Calculated properties

According to PET-OMat-S (machine-learned potential), V<sub>3</sub>Fe (Pm-3n, No. 223) (-0.75% biaxial strain in the (001) plane) (remark: without LO-TO splitting) has an ω<sub>max</sub>(Γ) of 367 1/cm. At the GGA-PBEsol level, TiRu<sub>2</sub>PtAl<sub>2</sub> (Cmmm, No. 65) shows a bulk modulus B<sub>0</sub> of 223 GPa. At the r²SCAN+D3(BJ) level, Freon 13 (CClF<sub>3</sub>) (Cmc2<sub>1</sub>, No. 36) shows a volume per atom of 16.0 Å3/atom. According to HSE, manganese(II) orthovanadate (Mn<sub>3</sub>V<sub>2</sub>O<sub>8</sub>) (P-1, No. 2) has a volume per atom of 13.3 Å3/atom. Measurements on Mn3V2O8 (Cmce) find a volume of 11.96 Å³/atom (153 K, diffraction). At the GGA-PBEsol level, ordered K<sub>1.5</sub>Rb<sub>0.5</sub>AgSb (Pm, No. 6) shows a computed band-gap energy of 1.11 eV. According to MACE-MPA-0 (machine-learned potential), K2WO4 (I-42m) (remark: without LO-TO splitting) has an ω<sub>max</sub>(Γ) of 849 1/cm. Experiment gives K2WO4 (C2/m) a highest zone-centre phonon of 927 cm⁻¹ (powder, Raman spectroscopy). According to HSEsol, PdCu3 (P63/mmc) has a computed band-gap energy of 0.00 eV. In experiments on PdCu3 (Fm-3m), the band gap is 0 eV (a metal, no gap). According to HSE12s, Si6Sn2CGe3 (Fmm2) has an electron band mass of 0.25 m0.